DFT results

## Ti2InN in P63/mmc
GGA-PBEsol results
logarithmic average phonon frequency ω$_{log}$: 27.5 meV
clean-limit London penetration depth: 72 nm
clean-limit coherence length: 632 nm
superconducting gap variation over the Fermi surface: 150 %
λ⟨ω²⟩: 493 meV²

## wurtzite GaP in P63mc
G0W0 from r2SCAN (with r2SCAN's spin-orbit coupling added) results
calculated direct bandgap E$_g$,dir (G0W0 with SOC): 2.34 eV
calculated energy difference between the lowest direct and fundamental quasiparticle gaps (G₀W₀ including spin–orbit coupling): 0.00 eV

## PbLa2S4 in I-42d
r²SCAN results
net magnetic moment μ: 0.00 μB per atom

## Mg2CdZnS4 in I-42m
Boltzmann equation in r2SCAN+rVV10 results
anisotropy factor κ$_{lat}$(max)/κ$_{lat}$(min) at room temperature from the BTE with the r2SCAN meta-GGA: 1.34
κ$_{lat}$ along the lowest-conductivity axis (T = 300 K, BTE, r²SCAN): 7.90 W m-1 K-1
mean relative phonon linewidth at room temperature (dispersion-corrected r2SCAN): 1.2 %
r2SCAN BTE lattice thermal conductivity at room temperature, averaged over x, y and z: 9.70 W m-1 K-1

## CaIr2Zn9 in I41/amd
r²SCAN results
enthalpy of formation: -0.29 eV per atom

## Pd$_6$Sn$_4$Sr(10$\bar{1}$1) in P$\bar{6}$m2
r2SCAN+rVV10 results
surface energy γ: 1.21 J m⁻²

## Co$_3$Fe$_{13}$(102) in P4/mmm
r²SCAN results
surface energy γ: 2.70 J m⁻²

## AgGaGeSe4 in I-4
r2SCANh results
calculated minimum direct energy gap: 2.31 eV
calculated band-gap energy (incl. SOC): 2.20 eV
ρ$_{calc}$: 5.28 g/cc
energy above the convex hull of competing phases: -4 meV/atom
lab value: Ag0.5Ga0.5Ge0.5Se2 (alloy, I-42d): band gap 1.86 eV, band gap 2.01 eV (UV-Vis diffuse reflectance); AgGaGeSe4 (tetragonal, I-42d): density 5.389 g/cm³ (calculated from X-ray cell)

## MgAl2Te4 in I-4
r²SCAN results
calculated band-gap energy: 2.67 eV

## CuHfPd in I4mm
r²SCAN results
rms group velocity of electrons at the Fermi energy: 5.79 10⁵ m/s
plasma frequency for light polarized along a: 4.70 eV
ħω_p,b: 4.70 eV
c-axis plasma energy ħω_p: 3.94 eV

## AgIn$_3$P$_2$Se$_2$(001) in P$\bar{4}$m2
r2SCAN+rVV10 results
surface energy γ: 0.32 J m⁻²

## zinc tin antimonide (ZnSnSb$_2$) in I$\bar{4}$2d
r²SCAN results
ρ$_{calc}$: 5.62 g/cc
energy above the convex hull of competing phases: -39 meV/atom
cohesive energy E$_c$: 2.55 eV per atom
lab value: density 5.752 g/cm³ (chalcopyrite, X-ray)

## Cd$_3$Te$_4$Zn in P$\bar{4}$3m
r2SCAN+rVV10 results
ρ$_{calc}$: 5.75 g/cc
energy above the convex hull of competing phases: 7 meV/atom
cohesive energy E$_c$: 2.46 eV per atom

## AsHgInSe in R3m
Boltzmann equation in r2SCAN+rVV10 results
remark: without scattering by electrons
anisotropy factor κ$_{lat}$(max)/κ$_{lat}$(min) at room temperature from the BTE with the r2SCAN meta-GGA: 1.67
κ$_{lat}$ along the lowest-conductivity axis (T = 300 K, BTE, r²SCAN): 1.01 W m-1 K-1
r2SCAN BTE lattice thermal conductivity at room temperature, averaged over x, y and z: 1.46 W m-1 K-1
average lattice thermal conductivity at room temperature for a grain size of 20 nm (r2SCAN+rVV10): 0.880 W m-1 K-1

## Li3LuO3 in R-3
r²SCAN results
elastic shear modulus: 68 GPa
modulus of elasticity in tension: 165 GPa

## AlPSZn in R3m
HSEsol, of the electrons alone, at long wavelengths results
double refraction: 0.004
index of refraction (n): 2.497

## AlFeKMg$_2$O$_{12}$Si$_3$ in P1
r²SCAN results
phonon mean free path at 50% cumulative lattice thermal conductivity at room temperature (BTE, r2SCAN): 11.9 nm
relative weight of four-phonon processes in the scattering of heat-conducting phonons at room temperature (r2SCAN Boltzmann transport): 11.2 %
proportion of κ$_{lat}$ remaining with grain-boundary scattering in 50 nm grains at room temperature (r²SCAN meta-GGA): 74.1 %

## Mg$_5$Sn$_2$ in P4$_2$/mnm
r2SCAN+rVV10 results
enthalpy of formation: -0.06 eV per atom

## Si2Se in Cmcm, (010) surface
r2SCAN+rVV10 results
ionisation energy: 4.81 eV

## CaCdSe$_2$(001) in P4/nmm
r²SCAN results
surface energy γ: 0.28 J m⁻²

## Al$_4$ScV$_2$ in I4/mmm
r²SCAN results
elastic shear modulus: 89 GPa
modulus of elasticity in tension: 209 GPa

## silver subfluoride (Ag2F) in P-3m1
r²SCAN results
average volume per atom: 14.8 Å³ per atom
lab value: volume 14.56 Å³/atom (diffraction)

## Ge$_2$MgO$_5$ in Pbam
HSE06 results
calculated band-gap energy: 4.86 eV

## Ag$_2$In$_2$S$_3$Se in C2
r2SCAN+rVV10 results
a-axis lattice thermal conductivity at room temperature (r2SCAN, phonon BTE): 0.62 W m-1 K-1
BTE-calculated b-direction phonon thermal conductivity κ$_{ph}$ at room temperature in r2SCAN: 0.45 W m-1 K-1
lattice thermal conductivity along the c axis at room temperature (BTE, r2SCAN): 0.57 W m-1 K-1
phonon mean free path at 50% cumulative lattice thermal conductivity at room temperature (BTE, r2SCAN): 3.4 nm
κ$_L$ (avg., isotopically pure, 300 K, r2SCAN-BTE): 0.53 W m-1 K-1
relative weight of four-phonon processes in the scattering of heat-conducting phonons at room temperature (r2SCAN Boltzmann transport): 37.0 %